According to PBEsol+D3, β-cristobalite-type GeO2 [I-42d] (+3% biaxial strain parallel to (001)) has a calculated bandgap energy of 3.6 eV. Experimentally, unstrained GeO2 (rutile, P42/mnm) has a band gap of 4.68 eV.
At the vdW-DF3-opt1 level, MgHg2ZnTe4 [R3m] shows a calculated bandgap energy of 0.0 eV.
According to PBEsol, GaAlNP [Pmc21] (remark: doubtful: the gap is so narrow that the bands may be crossed or inverted) has a calculated bandgap energy of 0.1 eV.
According to SCAN, ordered Sr0.5Ca0.5O [P4/mmm] has a calculated bandgap energy of 3.8 eV.
According to HSE06, barium iridium nickel arsenide (BaIrNiAs2) [I-4m2] has a calculated bandgap energy of 0.0 eV.
At the r²SCAN+rVV10 level, V4Rh4Ga2BiSb [I-4] shows a calculated bandgap energy of 0.5 eV.
At the DD-r²SCANH level, LaNaO2 [R-3m] (on the lattice of LaCuO2) shows a calculated bandgap energy of 3.8 eV.
According to DD-r²SCANH, K2CdBr2Cl2 [C2/m] (-0.75% biaxial strain in the (001) plane) has a calculated bandgap energy of 6.4 eV.
According to PBEsol, AlGa4NPAs3 [Cm] (remark: doubtful: the gap is so narrow that the bands may be crossed or inverted) has a calculated bandgap energy of 0.1 eV.
According to HSE06, tin zinc selenide (SnZnSe2) [R3m] (P = 1 GPa) has a calculated bandgap energy of 0.9 eV.
At the OFR2 level, Heusler Cu2ZnAl shows a calculated bandgap energy of 0.0 eV.
At the HSE06 level, Ba2LaSbO6 [R-3] shows a calculated bandgap energy of 5.8 eV.
At the HSE12s level, Ag2CdSnSTe3 [Cm] shows a calculated bandgap energy of 0.7 eV.
At the HSE06 level, Ga2SeTe2 [Imm2] shows a calculated bandgap energy of 2.0 eV. Experimentally, Ga2SeTe2 (defect zincblende with ordered vacancy planes, F-43m) has a band gap of 1.22 eV (optical transmission and reflectance).
At the PBEsol level, TiGe3Te8 [P2] shows a calculated bandgap energy of 0.0 eV.
According to BLYP, Al3B2P3N2 [R3m] has a calculated bandgap energy of 0.0 eV.